Computed values

Formula  Symmetry  Functional  V/N [Å³/atom]  measured
BaSrZrO4  Cmcm  GGA-PBEsol  15.9  -
Cd4Te3Se  P-43m  PET-MAD-S 1.6+D3(BJ) (machine-learned potential)  33.0  -
InGa2N3  P63/mcm  rev-vdW-DF2  17.2  -
ZnHg3Cd4Te8  C2  Stillinger-Weber (force field)  33.1  -
KBiO3  R-3  GGA-PBE  18.0  -
LiSbTi2O6  R3  GGA-PBE  11.8  -
BaSrTi2O6  Fm-3m  r²SCAN  12.3  -
Ga2AlInO6  Cm  GGA-PBEsol  11.2  -
Cd2HfGeO6  R3  MACE-MPA-0+D3(BJ) (machine-learned potential)  11.6  -
wolframite NiWO4  -  GGA-PBE  10.9  volume = 10.65 Å³/atom (diffraction)
zinc-blende CdTe  F-43m  GGA-PBEsol  34.2  volume = 34.01 Å³/atom (diffraction)
CuAlHfTiO6  R3  DFT-LDA  9.9  -
Al4PSbAs2  I-4  GFN1-xTB (tight binding)  22.3  -
CoCu3  Cmcm  GGA-PBEsol  11.1  -
Ga2AlAs2Sb  Cm  PET-OMat-S (machine-learned potential)  25.7  -
GaSc2AlO6  R3  SevenNet-0 (machine-learned potential)  10.5  -